β-Pd2As
functional: r2SCAN meta-GGA
G: 14.9 GPa
modulus of elasticity in tension: 43.4 GPa
Poisson ratio: 0.45
density ρ: 10.2 g/cm3
bulk modulus −V(∂P/∂V): 151 GPa
universal anisotropy index A^U: 0.64
measured: density = 10.44 g/cm³ (β, Fe2P type (C22), X-ray density)

Rb2TcF6 (space group P-3m1, #164)
functional: r2SCAN meta-GGA
G: 15.4 GPa
modulus of elasticity in tension: 39.3 GPa
Poisson ratio: 0.28
density ρ: 4.31 g/cm3
bulk modulus −V(∂P/∂V): 29.4 GPa
universal anisotropy index A^U: 0.20

Ba3Zn2Ga2 (space group C2/m)
functional: r2SCAN meta-GGA
G: 8.4 GPa
modulus of elasticity in tension: 22.5 GPa
Poisson ratio: 0.35
density ρ: 5.00 g/cm3
bulk modulus −V(∂P/∂V): 23.0 GPa
universal anisotropy index A^U: 2.3

La4Ni3Si (space group Pmm2, #25)
functional: r2SCAN meta-GGA
G: 17.3 GPa
modulus of elasticity in tension: 47.5 GPa
Poisson ratio: 0.37
density ρ: 6.77 g/cm3
bulk modulus −V(∂P/∂V): 61.8 GPa
universal anisotropy index A^U: 0.84

CaZrCo4P4 (space group P4/mmm)
functional: r2SCAN meta-GGA
G: 102 GPa
modulus of elasticity in tension: 249 GPa
Poisson ratio: 0.22
density ρ: 6.14 g/cm3
bulk modulus −V(∂P/∂V): 148 GPa
universal anisotropy index A^U: 0.20

DySb (space group Fm-3m, #225)
functional: r2SCAN+rVV10
G: 42.7 GPa
modulus of elasticity in tension: 106 GPa
Poisson ratio: 0.24
density ρ: 8.09 g/cm3
bulk modulus −V(∂P/∂V): 67.7 GPa
universal anisotropy index A^U: 1.2

RbMnF4 (space group P2_1/c, #14)
functional: r2SCAN+U
G: 21.8 GPa
modulus of elasticity in tension: 55.7 GPa
Poisson ratio: 0.28
density ρ: 3.90 g/cm3
bulk modulus −V(∂P/∂V): 41.0 GPa
universal anisotropy index A^U: 0.93
measured: bulk modulus = 49 GPa (powder, 295 K, energy-dispersive X-ray diffraction under pressure)

CaAuZn (space group Pnma, #62)
functional: r2SCAN meta-GGA
G: 17.6 GPa
modulus of elasticity in tension: 48.6 GPa
Poisson ratio: 0.38
density ρ: 7.93 g/cm3
bulk modulus −V(∂P/∂V): 66.1 GPa
universal anisotropy index A^U: 1.1